DFT results

ordered YZn2Al0.5Ga1.5 (space group C222) by MACE-MPA-0 (machine-learned potential) → cell volume per atom 18.5 A^3/atom
MnP-type nickel monosilicide (space group Pnma) by DFT-r2SCAN → cell volume per atom 11.9 A^3/atom; vs expt.: volume 12.15 Å³/atom (diffraction)
zincblende indium(III) nitride, (001) biaxial strain, ε = +0.8% by AM05 → cell volume per atom 16.0 A^3/atom; vs expt.: unstrained InN (P63mc): volume 15.39 Å³/atom (diffraction)
Be2ZnAs2 (space group P3m1) by DFT-r2SCAN → cell volume per atom 18.3 A^3/atom
Sb4AlNAs4 (space group I-4) by PET-OMAD-S (machine-learned potential) → cell volume per atom 23.8 A^3/atom
lanthanum niobate (LaNbO4) (space group I41/a), (001) biaxial strain, ε = +0.8% by r2SCAN+SOC → cell volume per atom 14.3 A^3/atom; vs expt.: unstrained LaNbO4 (C2/c): volume 13.85 Å³/atom (diffraction)
Cs2TiBr5I (space group I4mm), (110) biaxial strain, ε = +1% by optPBE-vdW → cell volume per atom 37.2 A^3/atom
YScO2S (space group P4mm) by WC → cell volume per atom 16.6 A^3/atom